Simulation summary

1. MnNi4 [Immm]: r²SCAN density of states N(E) averaged over approximately EF ± 0.2 eV 0.731 states/eV per atom, electron spin polarization in an energy window around EF -57.34 %, maximum local spin moment 3.686 μB [experimental value: Ni0.8Mn0.2 (alloy): ordered moment = 0.98 μB (for Mn, 96 K, in 20 kOe field, neutron diffuse scattering)]
2. N2SrZn2 [No. 164]: PBEsol (remark: doubtful) ε(0) 24.6
3. wurtzite zinc(II) sulfide, applied [1-100]–[0001] shear of +4.5%: vdW-DF3-opt2 lowest optical-branch frequency at the BZ center (negative for an imaginary mode) 66.95 1/cm
4. LiTlCl2 [Cmcm]: PBEsol formation enthalpy -1.41 eV per atom
5. V2Cr3 [I4/mmm]: r²SCAN lowest optical-branch frequency at the BZ center (negative for an imaginary mode) 131.1 1/cm
6. chalcopyrite silver indium ditelluride, -2.4% biaxial strain parallel to (100), zero out-of-plane strain: PBEsol lowest optical-branch frequency at the BZ center (negative for an imaginary mode) 20.13 1/cm
7. ZnSnAs2 (zinc tin diarsenide) [No. 160]: PBEsol+D3(BJ) density of states N(E) averaged over approximately EF ± 0.2 eV 0.062 states/eV per atom
8. ordered Mg0.5Zn0.5O [No. 123], P = 15 GPa: LDA calculated minimum direct energy gap 3.530 eV [experimental value: Mg0.5Zn0.5O (alloy, P63mc): band gap = 4.5 eV (film)]
9. Al2As3Ga [No. 156], +2% (10-10) biaxial strain: r²SCAN (remark: without LO-TO splitting) highest optical phonon frequency at Γ 365 1/cm
10. Al9Nb2Ti [No. 69], P = 10 GPa: r²SCAN length of lattice vector a 5.300 angstrom, b-axis lattice constant 8.382 angstrom, unit cell dimension c 15.89 angstrom, density 4.484 g/cc, ⟨dNN⟩ 2.638 angstrom, d_min(Ti–first shell) 2.622 angstrom
11. ordered PbSe1.5S0.5 [No. 6]: HSE06 (remark: doubtful: the cell and its end members may not have kept one structure) E_mix (ref. PbSe2 and PbS2, both Pnnm) 4.913 meV atom⁻¹
12. C2P2Ti3V [No. 156]: HSE06 (remark: doubtful: it includes the strain energy of another functional's geometry) formation enthalpy -1.09 eV per atom
13. NiAs-type scandium monotelluride [No. 194], -2% strain applied along the [1-100] axis: r²SCAN calculated Eg 0.00 eV
14. Ca2HN2 [No. 15]: rVV10 calculated Eg 0.00 eV
15. YTiIrZn [F-43m]: r²SCAN V/N 18.0 Å3/atom
16. ordered Cs0.4Li0.6H [No. 12]: PBEsol V/N 16.4 Å3/atom
17. Al2As4In3N [No. 8]: MACE-MPA-0 (machine-learned potential) formation enthalpy -0.27 eV per atom
18. As2Se3 (arsenic(III) selenide) [No. 12], +3% strain applied along the [100] axis: r2SCAN+D3(BJ) E_strained − E_unstrained 1.922 meV atom⁻¹, applied uniaxial stress (σ > 0 for tension) 0.810 GPa
19. AcNaSe2Sr2Te2 [No. 10]: LDA V/N 31.7 Å3/atom
20. LiCa2NTe [P4/mmm]: PBEsol G_VRH 46.43 GPa, VRH-averaged elastic modulus E 110.2 GPa, C11 130.7 GPa, C12 25.25 GPa, C13 31.82 GPa
21. Cd2SSe2Zn [No. 156]: PET-MAD-S 1.6 (machine-learned potential) V/N 25.6 Å3/atom
22. Ca2LaNbO6 [No. 12]: r²SCAN length of lattice vector a 9.948 angstrom, b-axis lattice constant 5.891 angstrom, unit cell dimension c 5.798 angstrom, density 4.742 g/cc, ⟨dNN⟩ 2.103 angstrom, β (conventional cell) 122.8 degrees
23. In4S4SeTe [No. 44], applied [010]–[001] shear of +3%: PBEsol ε(0) 8.6
24. InPt2Zn [No. 25]: HSE06 density of states N(E) averaged over approximately EF ± 0.2 eV 0.223 states/eV per atom, mean carrier speed at the Fermi energy 12.81 10⁵ m/s